Within PET-MAD-S 1.6 (machine-learned potential), MoIr4Rh2Ga in No. 123 is found to have a volume of 14.1 Å^3/atom.
Within GGA-PBEsol, MgMnPd6 in No. 107 is found to have a volume of 14.6 Å^3/atom.
Within MACE-MPA-0 (machine-learned potential), PdIn2 in Fddd is found to have a volume of 21.2 Å^3/atom.
Within HSE, Ta4CrW3N4 in No. 107 is found to have a volume of 12.0 Å^3/atom.
V4O2H7F in No. 1 was studied in GGA-PBEsol, where its volume equals 9.4 Å^3/atom.
Within GGA-PBEsol, InGa4AlP4Sb2 in No. 8 is found to have a volume of 23.7 Å^3/atom.
Within GGA-PBEsol, Sc3SiSe2 in No. 71 is found to have a volume of 19.7 Å^3/atom.
LaRh4In6 in No. 121 was studied in GGA-PBEsol, where its volume equals 21.2 Å^3/atom.
Within PET-MAD-S 1.6 (machine-learned potential), HfTaNb2C4 in No. 160 is found to have a volume of 11.5 Å^3/atom.
Within r2SCAN+rVV10, YAgOSe in No. 166 is found to have a volume of 18.4 Å^3/atom.
Experiment gives AgGaSe2 (I-42d) a volume of 24.26 Å³/atom (diffraction). chalcopyrite silver selenogallate in No. 122 was studied in HSE, where its volume equals 25.1 Å^3/atom.
Within HSE, MgCd4S3Se2 in No. 160 is found to have a volume of 26.3 Å^3/atom.